{"compound": "Ba2ZrTiO6", "space_group": "Fm-3m", "observed": "Ba2ZrTiO6 (alloy, Pm-3m): band gap 3.3 eV (diffuse reflectance)", "method": "PBE0", "theoretical E_gap [eV]": 4.63}
{"compound": "CoNiCu(110)", "space_group": "I4mm, No. 107", "system": "7.1 Å thick layer", "method": "DFT-r2SCAN", "theoretical E_gap [eV]": 0.00}
{"compound": "PtPb4(101)", "space_group": "P4/nbm, No. 125", "system": "8.9 Å thick layer", "observed": "bulk PtPb4 (tetragonal, related to C16, P4/nbm): band gap 0 eV (a metal, no gap)", "method": "DFT-PBE", "theoretical E_gap [eV]": 0.00}
{"compound": "In2GaAlN4(11-20)", "space_group": "P3m1, No. 156", "system": "8.4 Å thick layer", "method": "DFT (LDA)", "theoretical E_gap [eV]": 0.74}
{"compound": "Al2Ga2P2AsSb(010)", "space_group": "Cm, No. 8", "system": "4.0 Å thick layer", "method": "HSE06@PBE", "theoretical E_gap [eV]": 2.40}
{"compound": "chalcopyrite copper indium sulfide(110)", "space_group": "I-42d, No. 122", "system": "5.9 Å thick layer", "observed": "bulk CuInS2 (I-42d): band gap 1.55 eV (bulk)", "method": "DFT-PBE", "theoretical E_gap [eV]": 0.92}
{"compound": "Al4As3N", "space_group": "Pm-3m, No. 221", "method": "vdW-DF-cx", "theoretical E_gap [eV]": 0.00}
{"compound": "GeSi3(001)", "space_group": "P2/m, No. 10", "system": "6.8 Å slab, dangling bonds saturated with H", "method": "HSE06@PBE", "theoretical E_gap [eV]": 1.72}
{"compound": "tin(IV) fluoride", "space_group": "I4/mmm, No. 139", "system": "2D form, layer count 1", "method": "HSE06@PBE", "theoretical E_gap [eV]": 6.61}
{"compound": "Bi2Sb2Se3Te3", "system": "sheet", "method": "DFT-HSE06", "theoretical E_gap [eV]": 1.04}
{"compound": "rutile titanium dioxide(100)", "space_group": "P42/mnm, No. 136", "system": "6.9 Å thick layer", "observed": "bulk TiO2 (rutile, P42/mnm): band gap 3.0 eV (bulk)", "method": "rSCAN", "theoretical E_gap [eV]": 2.49}
{"compound": "boron arsenide", "space_group": "P63/mmc, No. 194", "system": "2D form, 2L", "observed": "bulk BAs (F-43m): band gap 1.8 eV (approximate value)", "method": "rev-vdW-DF2", "theoretical E_gap [eV]": 0.31}
{"compound": "Al5In2GaAs8", "space_group": "I-4m2, No. 119", "method": "r2SCAN+D3(BJ)-ATM", "theoretical E_gap [eV]": 1.43}
{"compound": "Cs2Au2I5Br", "space_group": "Fmm2, No. 42", "method": "DFT-PBEsol", "remark": "doubtful: the gap is so narrow that the bands may be crossed or inverted", "theoretical E_gap [eV]": 0.10}
{"compound": "fcc iridium(001)", "space_group": "Fm-3m, No. 225", "system": "9.6 Å thick layer", "observed": "bulk Ir (Fm-3m): band gap 0 eV (a metal, no gap)", "method": "DFT-PBE", "theoretical E_gap [eV]": 0.00}
{"compound": "Li2HCl(10-10)", "space_group": "R-3m, No. 166", "system": "6.7 Å thick layer", "method": "PBE+D3(BJ)", "theoretical E_gap [eV]": 3.16}
{"compound": "Li2Si", "space_group": "R-3m, No. 166", "method": "DFT (LDA)", "theoretical E_gap [eV]": 0.00}
{"compound": "rock-salt aluminum nitride", "observed": "AlN (hexagonal): band gap 6.2 eV (300 K, direct)", "method": "DFT (LDA)", "theoretical E_gap [eV]": 4.41}
{"compound": "hexagonal-diamond Ge", "space_group": "P63/mmc", "system": "(0001) surface, 16.5 Å film, hydrogen-capped", "method": "HSE03", "theoretical E_gap [eV]": 0.53}
{"compound": "AlB2N3(100)", "space_group": "Imm2, No. 44", "system": "6.8 Å thick layer", "method": "HSEsol", "theoretical E_gap [eV]": 3.52}
{"compound": "zinc-blende SiGe", "space_group": "F-43m", "system": "(110) surface, 5.9 Å film, hydrogen-capped", "observed": "Si0.5Ge0.5 (alloy, amorphous): optical gap 1.45 eV (film, hydrogenated a-Si,Ge:H, about 50 at.% Ge, glow discharge, Tauc plot)", "method": "PW91", "theoretical E_gap [eV]": 1.55}
{"compound": "chalcopyrite zinc germanium phosphide(110)", "space_group": "I-42d, No. 122", "system": "5.8 Å thick layer", "observed": "bulk ZnGeP2 (chalcopyrite, I-42d): band gap 2.2 eV (0 K, direct)", "method": "PBE0@PBE", "theoretical E_gap [eV]": 1.42}
{"compound": "AlB3P4", "space_group": "C2/m, No. 12", "method": "DFT-r2SCAN", "theoretical E_gap [eV]": 0.00}
{"compound": "Mg2PCl(11-20)", "space_group": "P-6m2, No. 187", "system": "4.5 Å thick layer", "method": "DFT-PBEsol", "theoretical E_gap [eV]": 1.94}
{"compound": "3R-molybdenum disulfide", "space_group": "R3m, No. 160", "system": "2D form, 4L", "method": "HSE06@PBE", "theoretical E_gap [eV]": 1.39}
{"compound": "Li3Ga2", "space_group": "R-3m, No. 166", "method": "DFT (LDA)", "theoretical E_gap [eV]": 0.00}
{"compound": "CdSnSi2O6", "space_group": "C2/c, No. 15", "method": "DFT (LDA)", "theoretical E_gap [eV]": 2.89}
{"compound": "cesium lead bromide", "space_group": "Pnma, No. 62", "method": "DFT (LDA)", "theoretical E_gap [eV]": 2.62}
{"compound": "PdCdO3(010)", "space_group": "Cc, No. 9", "system": "7.1 Å thick layer", "method": "DFT-HSE06", "theoretical E_gap [eV]": 0.00}
{"compound": "zinc-blende InP", "space_group": "F-43m", "system": "(110) surface, 18.7 Å film", "observed": "bulk InP (cubic (-43m), F-43m): band gap 1.35 eV", "method": "PBE0@PBE", "theoretical E_gap [eV]": 2.23}
{"compound": "Sn2SiGe3", "space_group": "Cmc21, No. 36", "method": "DFT-r2SCAN", "theoretical E_gap [eV]": 0.17}
{"compound": "Pt4Se3S5", "system": "2D form", "method": "HSE06@PBE", "theoretical E_gap [eV]": 2.25}